DFT results

| Compound | Space group | System | Functional | Remark | V/N [Å^3/atom] | lab value |
|---|---|---|---|---|---|---|
| hexagonal ZnTe | No. 186 | - | PBEsol | - | 28.0 | ZnTe (F-43m): volume 28.08 Å³/atom (diffraction) |
| orthorhombic ordered In₀.₂₅Ga₀.₇₅P₀.₅As₀.₅ | No. 25 | +1% biaxial strain in the (001) plane | PBEsol | - | 22.9 | - |
| monoclinic Sn₂Sb₂SeTe₄ | No. 8 | - | PET-MAD-S 1.6 (machine-learned potential) | - | 33.3 | - |
| tetragonal BaIn₄Si₃ | No. 123 | - | revPBE | - | 27.2 | - |
| Al5BN3P3 | Cm | at 6 GPa | PET-OMat-S (machine-learned potential) | - | 13.4 | - |
| As2Sb2Se3Te3 | C2/m | - | LDA | - | 27.5 | - |
| MgZnO2 | I41/amd | +0.5% uniaxial strain along [100] | PET-OMAD-S (machine-learned potential) | - | 9.6 | - |
| LaIr3GeSi | P6/mmm | - | PBEsol | - | 17.0 | - |
| monoclinic ordered Sn₀.₅Ge₀.₅Bi₂Te₄ | No. 12 | -0.75% biaxial strain in the (001) plane | GFN1-xTB (tight binding) | doubtful: it relaxed to a cell whose proportions differ from the given one's by over 8% | 27.6 | - |
| orthorhombic IrS₂ | No. 58 | - | MACE-MPA-0 (machine-learned potential) | - | 16.6 | IrS2 (Pnma): volume 16.54 Å³/atom (diffraction) |
| rhombohedral Ce₂SrPbO₆ | No. 146 | -1% biaxial strain in the (11-20) plane | PBEsol | - | 15.9 | - |
| trigonal CsRbZrF₆ | No. 156 | - | PBEsol | - | 18.4 | - |
| cubic TaGe | No. 216 | - | CHGNet 0.3.0 (machine-learned potential) | - | 26.0 | - |
| Ga2Al4As3Sb3 | Cm | -1.5% biaxial strain in the (100) plane | PET-OMAD-S (machine-learned potential) | - | 25.3 | - |
| rhombohedral InAlO₃ | No. 160 | -2.25% biaxial strain in the (10-10) plane | MACE-MPA-0 (machine-learned potential) | - | 11.0 | - |
| trigonal Si₃Ge₂Sn | No. 156 | +2.25% uniaxial strain along [1-100] | PBEsol | - | 23.4 | - |